* ilmenite NbNaO<sub>3</sub>(10-11), 13.3 Å slab: PBEsol ionization energy 6.53 eV
* RuB2-type OsB<sub>2</sub>(100), 4.3 Å slab: PBE surface energy 2.71 J/m²
* rhombohedral Bi (space group R-3m): PBE volume 36.7 Å³ per atom; vs experiment: volume 35.07 Å³/atom (78 K, diffraction)
* HgCd<sub>2</sub>STe<sub>2</sub> (space group Imm2): PBEsol shear modulus (Hill average) 14.30 GPa, Young's modulus (Hill average) 38.97 GPa, Poisson's ratio (Hill average) 0.362, longitudinal speed of sound in a polycrystal 3.216 km/s, transverse speed of sound in a polycrystal 1.495 km/s, elastic Debye temperature 159.9 K